Calculated properties

According to PET-OMAD-S (machine-learned potential), RuAl2B6 (space group R-3m) (R-3m order with 67% unlike pairs) has a V/N of 8.4 Å³ per atom.

As measured, CdI2 (CdI2 type, P-3m1) has a formation enthalpy of -48 kcal/mol, or -0.694 eV/atom (298 K). At the PBE+D3 level, cadmium(II) iodide (CdI2) (space group R-3m) shows an E_f of -0.84 eV/atom.

At the MACE-MPA-0 (machine-learned potential) level, HfNbO4 (space group I-4m2) shows a V/N of 13.8 Å³ per atom.

When unstrained Cu2O (Pn-3m) is measured, the volume is 12.96 Å³/atom (diffraction). At the DFT (PBEsol) level, Cu2O (space group Pn-3m) (-1.5% uniaxial strain along [111]) shows a V/N of 12.6 Å³ per atom.

According to MACE-MPA-0 (machine-learned potential), PtCo3GeS2 (space group R-3m) has a lowest q = 0 optical phonon frequency ν_opt (minus sign if imaginary) of -91.28 cm⁻¹.

At the MEAM (force field) level, Fe4Co3Ni (space group Cmmm) (+1.5% uniaxial strain along [010], other dimensions held) shows a strain energy of 1.840 meV/atom and a stress along the uniaxial loading direction (positive for tension) of 3.334 GPa.

At the rSCAN level, an atomically thin sheet of MoSSe (+1% biaxial strain in its plane) shows a strain energy of 2.825 meV/atom and a mean in-plane stress (σxx + σyy)/2 (negative in compression) of 1.528 N/m.

Experiment gives NaTaO3 (Pnma) a = 3.88 Å (perovskite, slightly distorted cubic, 298 K, pseudocubic cell, on the paper's own axes) and a density of 7.119 g/cm³ (perovskite type, X-ray cell volume). According to DFT (PBEsol), orthorhombic sodium tantalum oxide (space group Pnma) has a cell length a of 5.532 Å, a b of 7.788 Å, a lattice parameter c of 5.471 Å, a ρ of 7.099 g cm⁻³ and an average nearest-neighbor distance of 2.066 Å.

Measurements on Ga4PAs3 (alloy, F-43m) find a band gap of 1.72 eV (film, photoluminescence). At the mBJ level, Ga4PAs3 (space group Amm2) (on the lattice of In4PAs3) shows a calculated band gap of 0.20 eV.

At the RPBE level, rhenium ditelluride (ReTe2) (space group R3m) shows an electronic density of states near the Fermi level (within about 0.2 eV) of 0.794 states/eV per atom and an average Fermi velocity of 2.551 10⁵ m/s.

At the rigid-ion Morse (force field) level, germanium oxide (GeO2) (space group P3121) (at 6 GPa) shows a relative enthalpy ΔH vs. the P6222 polymorph of -81.63 meV/atom.

At the PBE+D3(BJ) level, Mo2S3Se (space group P2/m) shows a V/N of 17.9 Å³ per atom.

At the DFT (PBEsol) level, an atomically thin sheet of NbSSe shows an average nearest-neighbor distance of 2.499 Å, a thickness excluding van der Waals radii of 3.220 Å, a cell length a of 3.361 Å and an average nearest-neighbor distance at the 6-coordinate Nb site of 2.523 Å.

According to DFT (PBE), Ni3Cd4 (space group C2/m) has a V/N of 17.8 Å³ per atom.

According to DFT (PBE), CuIn2SnO6 (space group P-6m2) has an electronic density of states near the Fermi level (within about 0.2 eV) of 0.184 states/eV per atom, a DOS spin polarization near EF of 45.10 % and a largest local magnetic moment (spin contribution) of 0.596 μB.

According to MACE-MPA-0 (machine-learned potential), Au3NiSn4 (space group P-3m1) has an E_f of -0.20 eV/atom.

At the PBEsol+SOC level, an atomically thin sheet of HfTaSe4 shows an electronic density of states near the Fermi level (within about 0.2 eV) of 0.395 states/eV per atom.

According to DFT (PBEsol), Ga5P2As2Sb (space group Cm) has a cell length a of 13.27 Å, a b of 4.002 Å, a lattice parameter c of 9.790 Å, a ρ of 5.009 g cm⁻³, an average nearest-neighbor distance of 2.401 Å and a β (conventional cell) of 119.5 °.

At the DFT (PBEsol) level, Ag2PbAsI (space group P3m1) (-0.75% biaxial strain in the (0001) plane) shows a strain along the (0001) plane normal of 0.857 %.

According to AM05, Mn3NiF8 (space group P2/m) has an E_f of -2.19 eV/atom.

At the MACE-MPA-0 (machine-learned potential) level, antiperovskite Fe3RhN (-1% biaxial strain in the (001) plane) shows a strain energy of 1.827 meV/atom and an average in-plane stress (tensile positive) of -2.591 GPa.

According to SCAN, Ti5CN4 (space group I4/m) (on the lattice of Hf5CN4) has a calculated band gap of 0.00 eV.

According to PET-OMat-S (machine-learned potential), CaHg2As2 (space group I4/mmm) has an E_f of -0.28 eV/atom.

According to PET-OMAD-S (machine-learned potential), Ga3PAs2 (space group Imm2) (-0.75% uniaxial strain along [001]) (remark: without LO-TO splitting) has a highest phonon wavenumber at q = 0 (without LO–TO splitting) of 352 cm⁻¹.